Computed values

r2SCAN gives Pb3Hf2ZrO9 in P3m1 a formation energy of -2.7 eV atom⁻¹.

PBEsol gives GaAl4As2Sb3 in I-4m2 a V/N of 27 Å³/atom.

r2SCAN gives RhAlF6 in R-3 a V/N of 11 Å³/atom.

r²SCANh predicts that LiFeF4 in Cmmm (uniaxial strain ∥ [100]: -0.8%) has a calculated energy gap of 3.7 eV.

PET-OMat-S (machine-learned potential) gives CoInSi in P21/m a frequency of the lowest Γ-point optical mode (negative values denote imaginary frequencies) of 100.9 1/cm.

TASK gives SrGa2O4 in P2_1/m a calculated energy gap of 5.4 eV. In the lab, SrGa2O4 (phase not stated) shows an optical gap of 4.7 eV (optical absorption).

PBEsol gives Ti2CS in R3m a V/N of 12 Å³/atom. Experimentally, Ti2CS (P63/mmc) has a volume of 12.49 Å³/atom (diffraction).

PBEsol predicts that In2Sb in C2/m has a DOS near E_F (about ±0.2 eV) of 0.496 states/eV per atom.

PBEsol gives LuNi4Al in F-43m an electrical resistivity at 300 K of 28 μΩ cm.

PBEsol gives Sc3Pd2Ni in P4/mmm a V/N of 17 Å³/atom.

GAM predicts that Cu2ZnGeS3Te in Cm has a formation energy of -0.2 eV atom⁻¹.

MACE-MPA-0 (machine-learned potential) gives L12 TiCo3 (-3.6% biaxial strain in (111), no Poisson relaxation) (remark: without LO-TO splitting) a maximum zone-center phonon frequency (no LO-TO splitting) of 326 1/cm.

SCAN gives CuCNSe in R3m (remark: doubtful: it includes the strain energy of another functional's geometry) a formation energy of 0.2 eV atom⁻¹.

LDA gives PbNbO3 in Pm-3m a DOS near E_F (about ±0.2 eV) of 0.387 states/eV per atom, a shear modulus (VRH average) of 41.27 GPa, a Young's modulus E in the Hill approximation of 116.2 GPa, a stiffness matrix element C11 of 382.8 GPa, a stiffness matrix element C12 of 125.8 GPa and a stiffness matrix element C44 of 14.49 GPa.

PET-OMat-S (machine-learned potential) predicts that InGa5PSb5 in Pmm2 has a frequency of the lowest Γ-point optical mode (negative values denote imaginary frequencies) of 34.89 1/cm, an average κ_L at room temperature of 7.958 W/(m K) and an orientation-averaged phonon thermal conductivity at room temperature for isotopically pure material of 8.041 W/(m K).

MS-PBEl predicts that W3VCN in Imm2 has a V/N of 12 Å³/atom.